Formula; Symmetry; Method; Remark; Formation energy [eV per atom]; expt.
HgInSnO4; Pmc21; MACE-MPA-0 (machine-learned potential); -; -1.25; -
Hf₂Si₃C₃Sn₂; R3m; PET-OMat-S (machine-learned potential); doubtful: it includes the strain energy of another functional's geometry; 0.37; -
Cs₂NaLaCl₆ (cesium sodium lanthanum chloride); P4/mmm; MACE-MPA-0 (machine-learned potential); -; -2.23; Cs2NaLaCl6 (ideal cryolite (elpasolite), cubic, Fm-3m): formation enthalpy -2391 kJ/mol (single crystal, 298 K, solution calorimetry with thermochemical cycle)
VCdO₃; Cmcm; vdW-DF; doubtful: it includes the strain energy of another functional's geometry; -2.16; -
BaSrZrSnO6; F-43m; SCAN; doubtful: it includes the strain energy of another functional's geometry; -3.10; -
HgCdMgO₃; Cmc2₁; WC; doubtful: it includes the strain energy of another functional's geometry; -1.39; -
ScIn2AlN4; P4mm; PET-OMAD-S (machine-learned potential); -; -0.66; -
VTi₂S₂Se₄; P3m1; DFT-PBE; doubtful: it includes the strain energy of another functional's geometry; -1.05; -
MgSiO3; R32; MACE-MPA-0+D3(BJ) (machine-learned potential); -; -2.87; MgSiO3 (enstatite, Pbca): formation enthalpy -1548.9 kJ/mol (298 K)
CaCu5; F-43m; PET-MAD-S 1.6 (machine-learned potential); -; -0.04; -
HfTa3O8; Cmmm; DFT-PBEsol; -; -2.72; -
VZrMo₂Se₈; P-3m1; MACE-MPA-0 (machine-learned potential); doubtful: it includes the strain energy of another functional's geometry; -0.67; -
SrK₂H₂Br₂; P4/mmm; PBE+D3; doubtful: it includes the strain energy of another functional's geometry; -1.24; -
TiO₂ (titanium dioxide); Pnma; MACE-MPA-0 (machine-learned potential); doubtful; -3.21; TiO2 (phase not stated): formation enthalpy -912 kJ/mol (298 K)
GaSc₂Y₃N₆; P3m1; DFT (r2SCAN); -; -1.71; -
Cu₄NiGd₂B₄; C2/m; PBE+U; -; -0.21; -